crystal, symmetry, case, theory, remark, net magnetization [μ_B/atom], experiment
RuCo3Ni3, R3m, +2.25% biaxial strain in the (0001) plane, DFT (PBEsol), -, 0.90, -
Co2Ni2GeSi, P4mm, -, HSE06 hybrid DFT, -, 0.56, -
orthorhombic PdFePt₂, "Imm2, No. 44", -, r2SCAN meta-GGA, -, 1.06, -
cubic MoP₂, "Pa3̄, No. 205", -, r2SCAN meta-GGA, -, 0.77, -
tetragonal Cu₂MnMgN, "P4/mmm, No. 123", -, TPSS, -, 0.00, -
FeMoS4Cl, P4/nmm, -, TASK, -, 0.00, -
rhombohedral Pd₇Mn, "R3̄m, No. 166", -, DFT (PBEsol), -, 0.00, -
tetragonal Sn₂Mn, "I4/mcm, No. 140", -1.2% biaxial strain parallel to (110), optB88-vdW, -, 0.81, -
trigonal IrNa₂F₆, "P3̄1m, No. 162", external pressure of 2.5 GPa, r2SCAN meta-GGA, -, 0.11, -
rhombohedral FeCl₂F₆, "R3̄, No. 148", -, r2SCAN+D3(BJ), -, 0.22, -
tetragonal Cu₂Co₂Ti₃, "I4/mmm, No. 139", external pressure of 6 GPa, DFT (PBEsol), doubtful, 0.07, -
orthorhombic Cu₄LiNi₇, "Pmm2, No. 25", -, DFT (PBEsol), -, 0.21, -
tetragonal Co₄FeCr₃, "I4/mmm, No. 139", -1.5% biaxial strain parallel to (001), r2SCAN meta-GGA, doubtful, 0.00, -
GdNbO4, C2/c, +3% biaxial strain in the (001) plane, HSE06 hybrid DFT, -, 1.17, -
Mn4Co5, I4/mmm, +3.6% uniaxial strain along [100], HSE06 hybrid DFT, -, 2.64, -
orthorhombic Bi₂FeCoO₈, "Cmmm, No. 65", -, DFT-LDA, "doubtful: the run may have ended in a false, metastable or unconverged electronic or spin state", 0.36, -
monoclinic CrScNa₂Se₄, "P2/m, No. 10", 120° spiral magnetic order, AM05, -, 0.00, -
tetragonal CuCoTi₂, "P4/mmm, No. 123", -, optB88-vdW, -, 0.11, -
tetragonal Ni₅Pd₃, "P4/mmm, No. 123", -, BEEF-vdW, -, 0.56, -
Na2MnF6, C2/m, on the lattice of Ag2MnF6, vdW-DF-C09, -, 0.33, -
triclinic MnCuO₂, "P1̄, No. 2", +1% biaxial strain parallel to (001), r2SCAN meta-GGA, -, 0.00, -
tetragonal NiCo₂Mo, "I4̄m2, No. 119", -, DFT-LDA, -, 0.26, -
rhombohedral AlCo₇Nb₃Ti, "R3m, No. 160", -, DFT (PBEsol), -, 0.09, -
tetragonal Cu₃Co₄, "I4/mmm, No. 139", -, r2SCAN meta-GGA, -, 1.04, -
CrPt4AuP, P4/mmm, -, vdW-DF2, -, 0.56, -
hexagonal SnZnTi, "P6₃/mmc, No. 194", -, r2SCAN meta-GGA, -, 0.35, -
rhombohedral Co₅Ir₂, "R3̄m, No. 166", +0.75% biaxial strain parallel to (0001), r2SCAN meta-GGA, -, 1.53, -
tetragonal GaMnGe, "P4/nmm, No. 129", +2.4% biaxial strain parallel to (001), LDA+SOC, -, 0.50, "unstrained GaMnGe (P4/nmm): saturation moment per atom 0.5533 μB (4.2 K, saturation magnetization)"
CoPd4, I4/mmm, spins parallel, DFT-LDA, -, 0.59, -
cubic Co₂NbGe, "Fm3̄m, No. 225", -, DFT (PBEsol), -, 0.40, -
Li2MnCl4, I-42m, spins 120° spiral, PBEsol+U, -, 0.00, -
trigonal ZnMn₈Ta₃, "P3m1, No. 156", -, DFT (PBEsol), -, 0.05, -